Simulation summary

| Crystal | Space group | expt. | Functional | Result |
|---|---|---|---|---|
| YLiF4 | I41/a | shear modulus = 32 GPa, Young's modulus = 75 GPa (tetragonal, single crystal, 300 K), Poisson's ratio = 0.33 (laser rod material), density = 3.995 g/cm³ (single crystal), bulk modulus = 81 GPa (Voigt average of ultrasonic elastic constants) | DFT (r2SCAN) | shear modulus 33.8 GPa; elastic modulus (E) 89.9 GPa; ν 0.33; volumetric mass density 4.00 g/cm^3; bulk modulus 86.2 GPa; universal anisotropy 0.99 |
| Na6MnF12 | P-1 | - | r2SCAN+U | Mn–F nearest-neighbor distance 1.81 Å; dNN(F–F) 1.98 Å; Na–F nearest-neighbor distance 2.15 Å |